1. wurtzite LiBr: r2SCAN+rVV10 V/N 24.5 Å³ per atom; vs experiment: LiBr (Fm-3m): volume = 20.81 Å³/atom (diffraction)
2. Li2WO4 (R3): DFT (PBE) V/N 18.2 Å³ per atom; vs experiment: Li2WO4 (C2/c): volume = 10.36 Å³/atom (diffraction)
3. hexagonal TaHS2 (P6_3/mmc): r2SCAN+D3 V/N 15.1 Å³ per atom
4. 1T-PtTe2: DFT (PBE) V/N 26.0 Å³ per atom; vs experiment: volume = 24.43 Å³/atom (diffraction)
5. orthorhombic TiF2 (Amm2): r2SCAN+U V/N 11.6 Å³ per atom; vs experiment: TiF2 (Fm-3m): volume = 11.42 Å³/atom (diffraction)
6. tetragonal SmRh2Ga7 (I4/mmm): r2SCAN meta-GGA V/N 18.1 Å³ per atom
7. orthorhombic Cs2LiNbS4 (Fddd): r2SCAN+rVV10 V/N 31.6 Å³ per atom; vs experiment: Cs2LiNbS4 (P-1): volume = 30.37 Å³/atom (diffraction)
8. CaThN2 (I41/amd): HSE06+D3 V/N 16.1 Å³ per atom
9. hexagonal PrRhIn (P-62m), non-spin-polarized: DFT (PBE) V/N 23.2 Å³ per atom
10. tetragonal V2Si (I4/mcm): DFT (PBE) V/N 13.3 Å³ per atom
11. orthorhombic ScNiP (Pnma): DFT (PBE) V/N 14.0 Å³ per atom
12. Cs3PS3 (P213): HSEsol V/N 36.4 Å³ per atom
13. monoclinic CuMn2Ti2O6(OH)4 (P2_1/c): PBE0 V/N 9.0 Å³ per atom
14. tetragonal AgZrF6 (I4/mmm): r2SCAN meta-GGA V/N 18.9 Å³ per atom
15. monoclinic Co2Be7Si2 (Pm): DFT (PBE) V/N 8.9 Å³ per atom
16. tetragonal NaBeP (P4/nmm): r2SCANh V/N 15.7 Å³ per atom
17. AlB2-type VB2 (P6/mmm): DFT (PBE) V/N 7.8 Å³ per atom; vs experiment: volume = 7.82 Å³/atom (diffraction)
18. cubic FeCoOsGe (F-43m): r2SCAN meta-GGA V/N 12.7 Å³ per atom
19. tetragonal LiCuAs (P4/nmm): r2SCAN+rVV10 V/N 16.1 Å³ per atom
20. triclinic Sc2V7O10 (P-1): r2SCAN+U V/N 10.6 Å³ per atom
21. monoclinic Cs2NaCu3F12 (C2): r2SCAN meta-GGA V/N 15.2 Å³ per atom
22. monoclinic LiY5Mo2O12 (Cm): r2SCAN+U V/N 12.7 Å³ per atom
23. orthorhombic RbNaMn2O4 (Pmmn): r2SCAN+rVV10 V/N 12.4 Å³ per atom
24. hexagonal ScAuGe (P-62m): r2SCAN meta-GGA V/N 18.2 Å³ per atom; vs experiment: ScAuGe (P63mc): volume = 18.34 Å³/atom (diffraction)